{"compound": "NpSi₂ (neptunium disilicide)", "space_group": "C2/c", "method": "MS-B86bl", "calculated band gap Eg [eV]": 0.00}
{"compound": "BaBiAsO6", "space_group": "P312", "method": "PBEsol+D3(BJ)", "effective mass of electrons [m₀]": 0.47}
{"compound": "Rb₄Te₃Se", "space_group": "Pm", "method": "PBEsol", "remark": "without LO-TO splitting", "top zone-centre optical mode [cm⁻¹]": 193}
{"compound": "Hf₅S₂Se₆Te₂", "space_group": "P3m1", "system": "+2.4% biaxial (0001) strain at constant perpendicular cell length", "method": "v2-sregTM", "calculated band gap Eg [eV]": 0.00}
{"compound": "LiYI4", "space_group": "P21/m", "method": "r2SCAN+D3(BJ)", "ρ_calc [g/cm^3]": 4.420, "average nearest-neighbor distance [angstrom]": 2.874}
{"compound": "SrCuOF", "space_group": "P4/nmm", "method": "HSE06", "remark": "doubtful", "directionally averaged hole effective mass (harmonic mean) [m₀]": 3.013}
{"compound": "HgIrF₆", "space_group": "R-3", "method": "r2SCAN+D3(BJ)", "max. atomic spin moment ms [μ_B]": 0.599}
{"compound": "SrPdSb₂O₆", "space_group": "R3", "method": "LDA", "directionally averaged hole effective mass (harmonic mean) [m₀]": 4.454}
{"compound": "AlGaTe₂", "space_group": "Cm", "method": "rVV10", "directionally averaged hole effective mass (harmonic mean) [m₀]": 0.169}
{"compound": "MAX-phase Ta₂GaC", "system": "(0001)-plane biaxial strain: -1%", "method": "GAM", "mean atomic volume [Å³/atom]": 13.9}
{"compound": "C₄H₁₀Br₂CuN₁₀", "space_group": "P-1", "system": "pressure: 8 GPa", "method": "HSE06+D3(BJ)", "mean atomic volume [Å³/atom]": 8.5, "expt.": "C4H10Br2CuN10 (P-1) at ambient pressure: volume = 11.06 Å³/atom (295 K, diffraction)"}
{"compound": "Hf₂CrPt", "space_group": "P4/mmm", "method": "HSE06", "remark": "without LO-TO splitting", "top zone-centre optical mode [cm⁻¹]": 231}
{"compound": "monoclinic cadmium metasilicate", "system": "-2% uniaxial strain parallel to [010]", "method": "r2SCAN", "lowest zone-centre optic mode frequency (negative when imaginary) [cm⁻¹]": 39.73}
{"compound": "In₂Ga₂SSe₃", "space_group": "Pm", "method": "r2SCAN+rVV10", "directionally averaged hole effective mass (harmonic mean) [m₀]": 0.352}
{"compound": "In₂AlAs₃", "space_group": "Cmcm", "method": "LDA", "remark": "doubtful: it includes the strain energy of another functional's geometry", "formation energy per atom [eV atom⁻¹]": -0.11}
{"compound": "FeNi₃Pt₄", "space_group": "I4/mmm", "method": "r2SCAN", "mean density of states in a window of roughly ±0.2 eV centred on EF [states/eV per atom]": 0.772, "spin polarization around the Fermi energy [%]": -58.32, "max. atomic spin moment ms [μ_B]": 3.371}